First-principles data

formula  symmetry  case  theory  remark  result  experiment
TiTa$_{2}$Ru  I4/mmm  -  r2SCAN  -  E$_{form}$ -0.37 eV/atom  -
K$_{6}$OTe$_{2}$  Fm$\bar{3}$m  -  DD-RSH-CAM  -  calculated bandgap energy 2.98 eV  -
K$_{2}$SnF$_{6}$  P$\bar{3}$1m  -  DD-r2SCANH  -  calculated smallest valence-to-conduction band gap at the same k-point 12.27 eV  -
WNbCu3Al3  P4mm, No. 99  -  PBEsol  without LO-TO splitting  highest-frequency Γ mode without LO–TO splitting 361 cm^-1  -
BaSrBi$_{2}$S$_{5}$  Cm  [100], [010] shear strain component = +2.4%  r2SCAN  -  min. optical phonon freq. at Γ (imag. as negative) 49.94 cm^-1; mean clamped-ion dielectric constant 8.323; static refractive index n(0) averaged over directions 2.885  -
Zn$_{2}$RhCu  P4mm  -  LDA  -  calculated bandgap energy 0.00 eV  -
YCo4Sn  Cmmm  -  PET-OMat-S (machine-learned potential)  -  θ$_{D}$ from elastic constants 332.8 K  -
AuSn  P2$_{1}$/m  -  r2SCAN-L  doubtful: it includes the strain energy of another functional's geometry  E$_{form}$ -0.08 eV/atom  AuSn (P63/mmc): formation enthalpy -30.5 kJ/mol (at 273 K, by metal solution calorimetry)
Sn4Te4SSe3  Cm  -  HSE06  -  calculated bandgap energy 0.00 eV  -
cubic double perovskite Sr$_{2}$AlTaO$_{6}$  -  -  HSE06  -  lattice parameter along the a axis 7.784 angstrom; density 6.747 g/cm3; ⟨d$_{NN}$⟩ 2.089 angstrom  a = 7.795 Å (polycrystal)
Be$_{4}$TeO$_{3}$  P$\bar{4}$3m  -  r2SCAN  doubtful: the cell and its end members may not have kept one structure  mixing energy relative to BeTe and BeO in the F$\bar{4}$3m structure 794.9 meV per atom  -
TaAg$_{2}$Ga$_{3}$  P4mm  -  MACE-MPA-0 (machine-learned potential)  -  min. optical phonon freq. at Γ (imag. as negative) 24.70 cm^-1  -